First-principles data

crystal; symmetry; system; functional; remark; result; observed
LaPtSn; P31m; neutral La vacancy, 27-atom cell, from the pure elements; DFT (r2SCAN); -; E_f 3.46 eV; -
cubic BaSnO3; Pm-3m; -; DFT-PBEsol; -; theoretical band-gap energy 0.82 eV; band gap = 2.95 eV (cubic perovskite, single crystal, optical transmission)
Al₃Pt₅; Pbam; palladium substituting for platinum (PdPt) (next to 5 Al and 7 Pt), 1-in-20 replacement; r2SCAN+rVV10; -; N(E) within ~0.4 eV of E_F 0.275 states/eV per atom; -
NiMnCaP₂; I-4m2; -; DFT-PBEsol; -; lowest optical phonon frequency at Γ (imaginary shown as negative) 197.0 1/cm; -
silicon disulfide; P2₁/c; indium substituting for silicon (InSi), 25% In doping; DFT (r2SCAN); -; "net magnetic moment of the simulation cell (spin only) 1 Bohr magnetons; maximum atom-resolved spin moment 0.339 Bohr magnetons"; -
SnSrF₆(001) slab; Fm-3m; 4.4 Å thick layer; DFT (LDA); doubtful: it includes the strain energy of another functional's geometry; specific surface energy 0.36 J m-2; -
Zn₄CuCa₂Ge₃; C222; gallium substituting for germanium (GaGe) (4-fold site), 1-in-9 replacement; DFT (LDA); doubtful: it includes the strain energy of another functional's geometry; substitution energy E_sub -0.07 eV; -
PtMo₂Ti₃; P4/mmm; -; PET-OMat-S (machine-learned potential); -; "elastic constant C44 19.01 GPa; ν (Hill average) 0.418; aggregate compressional wave velocity V_P 4.813 km s⁻¹; isotropic aggregate V_S 1.803 km s⁻¹; elastic-constant Debye temperature T_D 242.8 K"; -
corundum-type indium(III) oxide; -; arsenic substituting for indium (AsIn), 1-in-12 replacement; hybrid DFT (HSE06); -; "theoretical widest gap in the density of states around E_F 1.530 eV; theoretical HOMO-LUMO gap 1.530 eV"; undoped In2O3 (corundum (α), R-3c): optical gap = 3.7 eV
ScAlO3; -; (010) film, about 8 Å thick (on the ordered crystal's own axes), with Y for the outermost Sc; DFT (r2SCAN); -; electron affinity (EA) 1.19 eV; -
Zn3SeTe2; Cc; (010) surface, 12.6 Å film; hybrid DFT (HSE06); -; theoretical band-gap energy 2.43 eV; -
Ta2NbNi3Al6; Cm; neutral Ni vacancy (next to 4 Al, 3 Ni and 4 Ta), 36-atom cell; r2SCAN+SOC; -; N(E) within ~0.4 eV of E_F 0.614 states/eV per atom; -